DFT results

In the lab, Sn (A5, I41/amd) shows a work function of 4.31 eV (photoelectric). Calculations on the (111) surface of Sn in Fm-3m (13.9 Å film) with PBE yield a work function Φ of 3.8 eV.
Calculations on neutral Al on the As site (Al$_{As}$) (next to 3 Al and 1 Ga) in Al$_{2}$As$_{2}$GaP in P3m1, trigonal ((0001) biaxial strain ε = +1.5% (indexed on the ordered crystal's axes), 24 atoms per cell, elemental reference states) with r²SCAN (remark: doubtful: it includes the strain energy of another functional's geometry) yield an energy of formation of 3.4 eV.
Experimentally, ZnSc2Se4 (Fd-3m) has a = 10.942 Å (powder XRD). With PBEsol, we obtain for ZnSc2Se4 in Fd-3m a D$_{calc}$ of 4.830 g/cm3, an average distance from each atom to its closest neighbor of 2.510 Å, a unit cell dimension a of 10.90 Å and a mean bond length at the Zn site for 4-fold coordination of 2.443 Å.
With PBE, we obtain for the AsIn$_{4}$NP$_{2}$(11$\bar{2}$0) surface in R3m, rhombohedral (4.1 Å thick) an average distance from each atom to its closest neighbor of 2.371 Å, a slab thickness between the outermost nuclei of 2.921 Å and a minimum nearest-neighbour distance of 2.083 Å.
Calculations on neutral Al on the Y site (Al$_{Y}$) in AlO$_{3}$Y in Imma, orthorhombic (40-atom supercell, referenced to the pure elements) with TPSS (remark: doubtful: it includes the strain energy of another functional's geometry) yield an energy of formation of 3.7 eV.
With PBEsol, we obtain for a Pb dopant on an In site (Pb$_{In}$) (site 1 of 3) in ordered In$_{0.6}$Ga$_{0.4}$As$_{0.2}$Sb$_{0.8}$ in R3m, rhombohedral (with 11.1% lead) a unit cell dimension a of 4.461 Å, a c of 54.66 Å, an average nearest-neighbor distance at the 4-coordinate dopant site of 2.894 Å and a lattice volume change on a per-atom basis of 1.167 %.
Calculations on the ordered Si$_{0.5}$Ge$_{0.25}$Sn$_{0.25}$(11$\bar{2}$0) surface in R3m, rhombohedral (4.1 Å layer with hydrogen surface passivation) with PBEsol yield a nucleus-to-nucleus film thickness excluding hydrogen atoms of 2.159 Å and a smallest separation between two non-hydrogen atoms of 2.347 Å.
With r2SCAN+D4, we obtain for Ba$_{2}$Cu$_{3}$LuO$_{6}$ in P4/mmm, tetragonal (remark: doubtful: it includes the strain energy of another functional's geometry) an E$_{f}$ of -2.1 eV per atom.